Calculated properties

With RPBE, we obtain for α-titanium [P6<sub>3</sub>/mmc] a bulk modulus of 105 GPa. In the lab, it shows a bulk modulus of 106.4 GPa (polycrystal, 293 K, resonant ultrasound spectroscopy).
With HSE06+D3, we obtain for szomolnokite (FeSO<sub>4</sub>·H<sub>2</sub>O) (remark: D3 may have made this false) a bulk modulus of 54 GPa. Measurements on it find a bulk modulus of 45.2 GPa (high-pressure XRD).
Calculations on BaMnF<sub>4</sub> (barium manganese fluoride) [Cmc2<sub>1</sub>] with BEEF-vdW yield a bulk modulus of 50 GPa.
Calculations on Ca<sub>3</sub>Ga<sub>3</sub>TaSi<sub>2</sub>O<sub>14</sub> (catangasite) [P321] with DFT-LDA yield a bulk modulus of 119 GPa.
Calculations on CeRhAs [Pnma] with AM05 yield a bulk modulus of 106 GPa. As measured, it has a bulk modulus of 70 GPa (250 K, synchrotron powder XRD in a diamond anvil cell to 2.5 GPa).
Calculations on hexagonal close-packed thulium with DFT (PBE) yield a bulk modulus of 46 GPa. Experiment gives it a bulk modulus of 44.5 GPa (hcp, 300 K, adiabatic).
With optB86b-vdW, we obtain for rocksalt cesium hydride [Fm-3m] a bulk modulus of 11 GPa. Experimentally, it has a bulk modulus of 8 GPa (NaCl structure).
With r2SCAN+D4, we obtain for antifluorite Na2S [Fm-3m] a bulk modulus of 31 GPa. Experimentally, it has a bulk modulus of 49.4 GPa (antifluorite).